DFT results

monoclinic SnSSe in C2/m
functional: r²SCAN+D3(BJ)
computed minimum direct band gap: 1.422 eV

trigonal Al3N2As (11-20) surface in P3m1, 4.9 Å slab
functional: DFT-PBE
computed minimum direct band gap: 0.593 eV

α-TeI, 2D form, number of layers: 2
functional: PBE0@PBE
computed minimum direct band gap: 2.057 eV
measured: bulk TeI (α, P-1): optical gap = 1.0 eV (powder, diffuse reflectance)

monoclinic ordered In0.5Ga0.25Al0.25P in Cm
functional: DFT-r2SCAN
computed minimum direct band gap: 1.655 eV

cinnabar-type HgSe (10-10) surface, 13.5 Å slab
functional: DFT-HSE06
computed minimum direct band gap: 1.693 eV
measured: bulk HgSe (F-43m): band gap = 0.0 eV (zero-gap material)

tetragonal ordered Ga0.5Al0.5N (110) surface in P4/mmm, 4.1 Å slab
functional: rSCAN
computed minimum direct band gap: 2.421 eV

trigonal Cd3Se2Te (11-20) surface in P3m1, 6.6 Å slab
functional: HSEsol
computed minimum direct band gap: 2.252 eV

trigonal Al3P2As (11-20) surface in P3m1, 3.9 Å slab
functional: DFT-HSE06
computed minimum direct band gap: 3.033 eV

trigonal ordered In0.5Ga0.5Se in P-3m1, 2D form, number of layers: 2
functional: HSE06@PBE
computed minimum direct band gap: 1.823 eV

monoclinic Zn2As3I in C2/c
functional: DFT (LDA)
computed minimum direct band gap: 1.064 eV

orthorhombic Ga2InP3 (110) surface in Cmc21, 7.7 Å slab
functional: HSE06@PBE
computed minimum direct band gap: 2.602 eV

NaCl-type MgSe (110) surface, 7.8 Å slab
functional: vdW-DF
computed minimum direct band gap: 1.324 eV
measured: bulk MgSe (zinc blende, F-43m): band gap = 4.05 eV (300 K)

tetragonal ordered Sn0.75Ge0.25O in I4mm
functional: TPSS
computed minimum direct band gap: 1.751 eV

rhombohedral Bi2Pt2ScLu (11-20) surface in R3m, 4.7 Å slab
functional: DFT-r2SCAN
remark: doubtful: the gap is so narrow that the bands may be crossed or inverted
computed minimum direct band gap: 0.118 eV

orthorhombic ordered W0.5Mo0.5O3 in Pmc21, 2D form, 1 layer thick
functional: r²SCAN+rVV10
computed minimum direct band gap: 2.464 eV

tetragonal Cd3SSe2 (100) surface in I-4m2, 6.5 Å slab
functional: DFT-r2SCAN
computed minimum direct band gap: 1.903 eV

orthorhombic ordered ZnS0.5Se0.5 in Pmc21
functional: DFT-PBE
computed minimum direct band gap: 1.539 eV

orthorhombic ordered Mg0.5Zn0.5O (010) surface in Pmc21, 22.4 Å slab
functional: HSE06@PBE
computed minimum direct band gap: 3.449 eV
measured: Mg0.5Zn0.5O (alloy, P63mc): band gap = 4.5 eV (film)

monoclinic CsSbO2 (001) surface in C2/c, 9.4 Å slab
functional: LAK
computed minimum direct band gap: 2.780 eV

Al2SrSi2, film with its surfaces parallel to the (11-20) planes, ≈8-Å-thick layer with the outermost Sr substituted by Ca, indices in the ordered crystal's lattice basis
functional: DFT-PBEsol
computed minimum direct band gap: 0.941 eV

SnSi3 in Cmcm
functional: HSE06@PBE
computed minimum direct band gap: 0.989 eV

orthorhombic SnSO4 in Pnma
functional: HSE06@PBE
computed minimum direct band gap: 5.270 eV

monoclinic ordered Mg0.5Cd0.5I2 in C2/m, 2D form, 1 layer thick
functional: DFT (LDA)
computed minimum direct band gap: 2.453 eV

BaZrO3 in I4/mcm, (100) surface, 11.9 Å film
functional: PBE0@PBE
computed minimum direct band gap: 6.159 eV
measured: bulk BaZrO3 (cubic perovskite, Pm-3m): smallest direct gap = 4.89 eV (UV-visible transmittance)